Calculated properties

r²SCAN run on ZnIn2S4 in I-4 finished: V/N = 24.2 Å3/atom [experiment: ZnIn2S4 (R3m): volume = 22.90 Å³/atom (diffraction)]
r²SCAN run on GdCoSn2 in Cmcm finished: V/N = 21.0 Å3/atom
r2SCAN+rVV10 run on monoclinic HfO₂ in P2₁/c, no spin finished: V/N = 11.4 Å3/atom [experiment: HfO2 (P21/c): volume = 11.53 Å³/atom (diffraction)]
HSE06 run on BaSnCl₂F₂ in P4mm finished: V/N = 21.7 Å3/atom
r²SCAN run on Ba3YB9O18 in P63/m finished: V/N = 12.3 Å3/atom [experiment: volume = 12.20 Å³/atom (293 K, diffraction)]
r2SCAN+rVV10 run on Bi₄Te₅S in Cm finished: V/N = 33.8 Å3/atom
r²SCAN run on TiPd₃In in P4/mmm finished: V/N = 16.2 Å3/atom
r²SCAN run on Sr₄PdZn₃ in Pmm2 finished: V/N = 30.3 Å3/atom
r²SCAN run on cubic GeSe finished: V/N = 22.2 Å3/atom [experiment: GeSe (Pnma): volume = 22.91 Å³/atom (diffraction)]
r²SCAN run on Cr3C in Pnma finished: V/N = 9.7 Å3/atom
r²SCAN run on Hf₂Ni₃Rh₃ in Pmmm finished: V/N = 13.9 Å3/atom
r²SCAN run on Mn₂Fe₃Ge in I4₁/amd finished: V/N = 12.7 Å3/atom
r2SCAN+rVV10 run on Ca₂Ir₂Ga in Immm finished: V/N = 20.1 Å3/atom
r²SCAN run on A15 Mo₃Os finished: V/N = 15.3 Å3/atom [experiment: volume = 15.33 Å³/atom (diffraction)]
r²SCAN run on SrNi2Ge2 in I4/mmm finished: V/N = 17.8 Å3/atom
r2SCAN+rVV10 run on LiMgAs in F4̄3m finished: V/N = 19.4 Å3/atom